{"formula": "Ge6TeSe3S2", "sg": "P1", "xc": "HSE", "calculated energy gap [eV]": 0.41}
{"formula": "Mg2Ta2O7", "sg": "C2/m", "xc": "DD-r²SCANH", "calculated energy gap [eV]": 6.83}
{"formula": "gamma′-Ni3Al", "sg": "Pm-3m", "case": "+1% biaxial strain in the (001) plane", "xc": "HSE", "calculated energy gap [eV]": 0.00, "expt.": "unstrained Ni3Al (Cu3Au type, Pm-3m): band gap = 0 eV (a metal, no gap)"}
{"formula": "LuZr8", "sg": "P6/mmm, no. 191", "xc": "GGA-PBEsol", "calculated energy gap [eV]": 0.00}
{"formula": "Fe2Co2Pd3", "sg": "R3m, no. 160", "xc": "HSE", "calculated energy gap [eV]": 0.00}
{"formula": "Ca2V3O8", "sg": "C2/m, no. 12", "case": "biaxial ε_∥ = -1.5%, (001) plane", "xc": "HISS", "calculated energy gap [eV]": 3.66}
{"formula": "carbon dioxide", "sg": "Pbcn, no. 60", "case": "pressurized to 6 GPa", "xc": "rVV10", "calculated energy gap [eV]": 6.53}
{"formula": "ZrMoWO8", "sg": "Cm, no. 8", "xc": "HSE", "calculated energy gap [eV]": 4.19}
{"formula": "MgZn2O3", "sg": "P-3m1", "case": "+1.6% biaxial strain in the (0001) plane", "xc": "HSE", "calculated energy gap [eV]": 3.23, "expt.": "MgZn2O3 (alloy, P63mc): band gap = 3.99 eV (film, optical transmission)"}
{"formula": "Y2Ga2Ge2N", "sg": "I4/mmm, no. 139", "case": "pressurized to 2.5 GPa", "xc": "r²SCAN", "calculated energy gap [eV]": 0.00}
{"formula": "ordered Sn3CdTe0.5Se3.5", "sg": "I4/mmm, no. 139", "xc": "HSE", "calculated energy gap [eV]": 0.00}
{"formula": "ordered In0.75Ga0.25S", "sg": "Cm, no. 8", "xc": "rev-vdW-DF2", "calculated energy gap [eV]": 0.67}
{"formula": "C30H12O4", "sg": "P-1, no. 2", "case": "pressurized to 4 GPa", "xc": "DSH", "calculated energy gap [eV]": 2.11, "expt.": "C30H12O4 (P-1): optical gap = 2.2 eV (film, UV-vis absorption onset)"}
{"formula": "SrCuSeF", "sg": "P4/nmm, no. 129", "case": "biaxial ε_∥ = -0.75%, (001) plane", "xc": "RS-DDH", "calculated energy gap [eV]": 2.64, "expt.": "SrCuSeF (P4/nmm): optical gap = 2.8 eV (at an unstated temperature, by optical transmission, on a film)"}
{"formula": "La2S2Se", "sg": "R-3m", "xc": "rVV10", "calculated energy gap [eV]": 2.34}
{"formula": "Bi2Se3", "sg": "P-3m1", "xc": "PBEsol+D3(BJ)", "calculated energy gap [eV]": 0.15, "expt.": "Bi2Se3 (tetradymite, R-3m): band gap = 0.27 eV (298 K)"}
{"formula": "ordered Ta0.1Nb0.9", "sg": "P4/mmm, no. 123", "case": "biaxial ε_∥ = +1%, (001) plane", "xc": "GGA-PBEsol", "calculated energy gap [eV]": 0.00}
{"formula": "TaPt2S3Se3", "sg": "P3m1, no. 156", "xc": "HSE06+D3(BJ)", "calculated energy gap [eV]": 0.00}
{"formula": "Na2SrBe2F8", "sg": "R-3m, no. 166", "xc": "HSE", "calculated energy gap [eV]": 9.34}
{"formula": "LaNiO3", "sg": "Imma", "case": "-1.5% biaxial strain in the (001) plane", "xc": "r²SCAN", "calculated energy gap [eV]": 0.00, "expt.": "unstrained LaNiO3 (phase not stated): band gap = 0 eV (metallic, no gap)"}
{"formula": "Cd3Zn3S4Se2", "sg": "C2/m, no. 12", "case": "in the Cd3Sn3S4Se2 lattice", "xc": "HSE", "calculated energy gap [eV]": 1.16}
{"formula": "ScFeO3", "sg": "P4mm, no. 99", "xc": "r²SCAN0", "calculated energy gap [eV]": 5.16}
{"formula": "C2H4O2SSe", "sg": "Pc, no. 7", "case": "[010] axis strained uniaxially by -1%", "xc": "r²SCAN+D3(BJ)", "calculated energy gap [eV]": 3.34}
{"formula": "CsNa2TaSe3O", "sg": "Cm, no. 8", "xc": "GGA-PBEsol", "calculated energy gap [eV]": 2.51}